{"formula": "monoclinic TiGeO4", "sg": "P21/c, monoclinic", "xc": "DFT (PBEsol)", "lattice constant a [Å]": 5.384, "lattice constant b [Å]": 4.494, "lattice constant c [Å]": 5.356, "density [g/cm³]": 5.153, "mean distance to the nearest neighbour [Å]": 1.901, "β of the conventional cell [°]": 113.4}
{"formula": "BiSbSeTe2", "case": "sheet", "xc": "DFT (PBE)", "remark": "doubtful", "electron affinity [eV]": 4.51}
{"formula": "rhombohedral MnCdS2", "sg": "R-3m, rhombohedral", "xc": "DFT (PBE)", "remark": "doubtful: the gap is so narrow that the bands may be inverted", "hole mass (harmonic mean over directions) [m_e]": 0.568}
{"formula": "zinc-blende InP", "sg": "F-43m", "experiment": "static permittivity = 12.35 (300 K)", "xc": "DFT-LDA", "remark": "doubtful", "static dielectric constant": 14.9}
{"formula": "WS2", "sg": "P63/mmc", "case": "+2% biaxial strain in the (0001) plane", "experiment": "WS2 (P63/mmc): highest zone-centre phonon = 438 cm⁻¹ (at 300 K, by infrared reflectance, on a pressed pellet)", "xc": "DFT-LDA", "remark": "without LO-TO splitting", "highest zone-center phonon frequency [cm⁻¹]": 434}
{"formula": "tetragonal Al4CuAu", "sg": "I422, tetragonal", "xc": "DFT (PBE)", "density of states within about 0.2 eV of the Fermi level [states/eV per atom]": 0.339}
{"formula": "MoTe2", "case": "2D form, both in-plane lattice constants changed by +1%", "xc": "DFT-LDA", "remark": "without LO-TO splitting", "highest zone-center phonon frequency [cm⁻¹]": 300}
{"formula": "monoclinic ordered TiSi0.5Ge0.5", "sg": "C2/m, monoclinic", "xc": "DFT (PBE)", "volume [Å³ per atom]": 15.5}
{"formula": "BiSbSe2Te", "case": "2D form", "xc": "PBE0@PBE", "calculated band gap [eV]": 1.95}
{"formula": "tetragonal AgLi5O2S", "sg": "P4/mmm, tetragonal", "case": "-1.5% strain applied along the [100] axis", "xc": "optB88-vdW", "mean electron effective mass [electron masses]": 0.96}
{"formula": "CsSb2Se4", "sg": "P-1", "xc": "HSEsol", "remark": "doubtful: the step to a band edge, which was taken from another method's bands, may not hold here", "calculated band gap [eV]": 1.32}
{"formula": "tetragonal Sn2CuSbBr8", "sg": "P4mm, tetragonal", "xc": "DFT (PBE)", "hole mass (harmonic mean over directions) [m_e]": 1.268}
{"formula": "SbSeI", "sg": "Pnma", "case": "+1.2% biaxial strain in the (100) plane", "xc": "PET-OMAD-S+D3(BJ) (machine-learned potential)", "energy relative to the unstrained cell [meV/atom]": 1.221, "mean in-plane stress, positive in tension [GPa]": 0.515}
{"formula": "tetragonal Mn2ReCSn", "sg": "P4/mmm, tetragonal", "xc": "PW91", "density of states within about 0.2 eV of the Fermi level [states/eV per atom]": 0.625, "spin polarisation near the Fermi level [%]": -16.26, "largest spin moment on one atom [μB]": 1.477}
{"formula": "hexagonal ZnSe", "case": "+0.5% strain applied along the [0001] axis", "xc": "DFT (PBEsol)", "mean transverse strain [%]": -0.140}
{"formula": "trigonal WSi3C4", "sg": "P3m1, trigonal", "xc": "DFT (PBE)", "volume [Å³ per atom]": 11.2}
{"formula": "trigonal CSi3", "sg": "P3m1, trigonal", "case": "(0001) biaxial strain, ε = +1%", "xc": "Tersoff (force field)", "volume [Å³ per atom]": 14.6}
{"formula": "Li3Te4TaO12", "sg": "P1", "case": "-2.25% biaxial strain in the (001) plane, other dimensions held", "xc": "GLLB-SC", "hole mass (harmonic mean over directions) [m_e]": 2.293}
{"formula": "orthorhombic ordered W0.5Mo0.5N", "sg": "Pnnm, orthorhombic", "xc": "PET-OMat-S (machine-learned potential)", "shear modulus (Hill average) [GPa]": 222.7, "Young's modulus (Hill average) [GPa]": 551.2}
{"formula": "monoclinic Bi4PO4I", "sg": "C2/m, monoclinic", "xc": "DFT-LDA", "remark": "doubtful: the gap is so narrow that the bands may be crossed or inverted", "calculated band gap [eV]": 0.10}
{"formula": "hexagonal ordered In0.5Ga0.5Te", "sg": "P-6m2, hexagonal", "xc": "optB86b-vdW", "formation energy [eV per atom]": -0.29}
{"formula": "rhombohedral Bi8Te9", "sg": "R-3m, rhombohedral", "case": "+1.5% strain applied along the [11-20] axis", "xc": "PBE+D3(BJ)", "calculated band gap [eV]": 0.00}
{"formula": "trigonal InMnLiF6", "sg": "P321, trigonal", "xc": "r2SCAN meta-GGA", "net magnetic moment [μB per atom]": 0.56}
{"formula": "TaCrN2", "sg": "Pmm2", "xc": "RPBE", "formation energy [eV per atom]": -0.56}